Calculated properties

The (110) facet of NiAl4 (I4/m) (17.3-Å-thick slab) was studied in PBE+D2, where its work function equals 4.36 eV. Sn(Bi) in a sheet of GeBiInTe4 (at an equibiaxial in-plane strain of +1%, 1 of every 4 replaced) was studied in DFT-PBE (remark: doubtful), where its work function equals 4.90 eV. Within DFT-PBEsol, a (11-20) film of AlCu (about 10 Å thick, with Ga for the outermost Al) is found to have a work function of 4.33 eV. A (001)-oriented film of molybdenum (Mo) (t ≈ 11 Å, outermost Mo atoms replaced with Ta) was studied in DFT-PBEsol, where its work function equals 4.14 eV. Within DFT-PBE, a (100)-oriented film of Y2Sc3N5 (t_film ≈ 10 Å, surface ∥ parent {211}_cubic, outermost Y → In) is found to have a work function of 5.01 eV. Within DFT (r2SCAN), the (010) facet of TiPtNiAl3 (Amm2) (5.8-Å-thick slab) is found to have a work function of 4.52 eV. Within DFT-PBEsol, the (100) surface of ZrCuSiAs (P4/nmm) (7.3 Å film) is found to have a work function of 4.60 eV. Within rSCAN, a sheet of NbVS2Se2 (remark: doubtful) is found to have a work function of 5.65 eV. Sb substituting for Se in a sheet of W3S4Se2 (12.5% Sb) was studied in DFT-PBE (remark: doubtful), where its work function equals 5.66 eV. Within DFT-PBE, the (110) facet of TiAu4 (I4/m) (4.5-Å-thick slab) is found to have a work function of 4.44 eV. The (111) surface of Zr3Al (Pm-3m) (7.6 Å film) was studied in DFT-PBE, where its work function equals 4.01 eV. Within DFT-PBE, the (11-20) facet of PdAuSn2 (P-3m1) (4.2-Å-thick slab) is found to have a work function of 4.21 eV. Within BLYP, the (110) facet of alpha-tantalum metal (11.6-Å-thick slab) is found to have a work function of 4.31 eV. Measurements on it find a work function of 4.8 eV (single crystal, (110) face, linear temperature fit extrapolated to 0 K, thermionic emission). The (11-20) facet of TiTaC2 (R-3m) (6.2-Å-thick slab) was studied in DFT-PBEsol, where its work function equals 4.12 eV. The (11-20) facet of ordered Zr0.5Ti0.5Ge (P-6m2) (4.0-Å-thick slab) was studied in DFT (LDA), where its work function equals 4.29 eV. A sheet of 2H-NbS2 (P63/mmc) (1 layer) was studied in vdW-DF-C09, where its work function equals 6.15 eV. The (001) facet of oP10-iron tetraboride (6.0-Å-thick slab) was studied in DFT-PBE (remark: doubtful), where its work function equals 5.40 eV. Within vdW-DF-cx, the (110) facet of Hf5CN4 (I4/m) (5.1-Å-thick slab) is found to have a work function of 2.41 eV. A 2D sheet of MoSeTe (Pm) (2-layer-thick film) was studied in DFT (LDA) (remark: doubtful), where its work function equals 4.98 eV. Within DFT (LDA), the (11-20) facet of WC-type niobium mononitride (4.4-Å-thick slab) is found to have a work function of 4.11 eV. Experiment gives NbN (phase not stated) a work function of 3.92 eV. A 2D sheet of graphite (carbon) (P63/mmc) (3-layer-thick film) was studied in rVV10 (remark: doubtful), where its work function equals 4.35 eV. Experiment gives C (monolayer graphene, P63/mmc) a work function of 4.62 eV (monolayer, photoemission low kinetic energy cutoff). Within DFT (r2SCAN), the (111) facet of L12 LaPd3 (4.9-Å-thick slab) is found to have a work function of 3.25 eV. The (100) surface of Ni2GeSi (Pmn21) (8.5 Å film) was studied in DFT-PBE, where its work function equals 4.64 eV. The (110) facet of Rh2CdSn (Fm-3m) (9.0-Å-thick slab) was studied in DFT-PBEsol, where its work function equals 4.75 eV. Within PBE+D3(BJ), the (11-20) facet of Na2LiSbO4 (P-6m2) (5.4-Å-thick slab) is found to have a work function of 4.18 eV. Within DFT (r2SCAN), the (110) surface of Hf2VRh (P4/mmm) (6.8 Å film) is found to have a work function of 4.36 eV. The (10-10) facet of NiAs-type SnCu (3.5-Å-thick slab) was studied in DFT (LDA), where its work function equals 4.53 eV. Within DFT-PBE, the (11-20) surface of InAlNSb (R3m) (5.8 Å film) (remark: doubtful) is found to have a work function of 4.64 eV. The (010) surface of TiTaAl6 (C2/m) (3.8 Å film) was studied in DFT-PBE, where its work function equals 3.90 eV. Within DFT (LDA), a (100)-oriented film of TaTiSi2 (slab thickness of about 10 Å, indexed in the ordered cell, Ti atoms nearest the surface replaced with Nb) is found to have a work function of 4.33 eV. A 2D sheet of 1T-titanium ditelluride (2-layer-thick film) was studied in PBE+D3(BJ), where its work function equals 4.82 eV. In experiments on TiTe2 (1T-CdI2 type, P-3m1), the work function is 5.5 eV ((001) face, very-low-energy electron diffraction). The (010) surface of SiC (Cm) (5.6 Å film) was studied in DFT-PBE, where its work function equals 4.83 eV. Experimentally, SiC (hexagonal (listed as wurtzite), P63mc) has a work function of 4.4 eV.